Computed values

| Formula | Space group | System | Theory | Volume per atom [Å³ per atom] | lab value |
|---|---|---|---|---|---|
| ordered Sr0.5Ca0.5O | P-4m2, no. 115 | - | PBEsol+D3 | 19.0 | - |
| zinc-blende BP | - | - | SCAN0 | 11.4 | volume = 11.77 Å³/atom (diffraction) |
| K2Mg2Si2O7 | P-31m, no. 162 | pressurized to 1.5 GPa | DFT (r2SCAN) | 11.2 | - |
| NaSr2LaSe4 | P2/m, no. 10 | -1.5% equibiaxial strain in (001) | MS1 | 29.3 | - |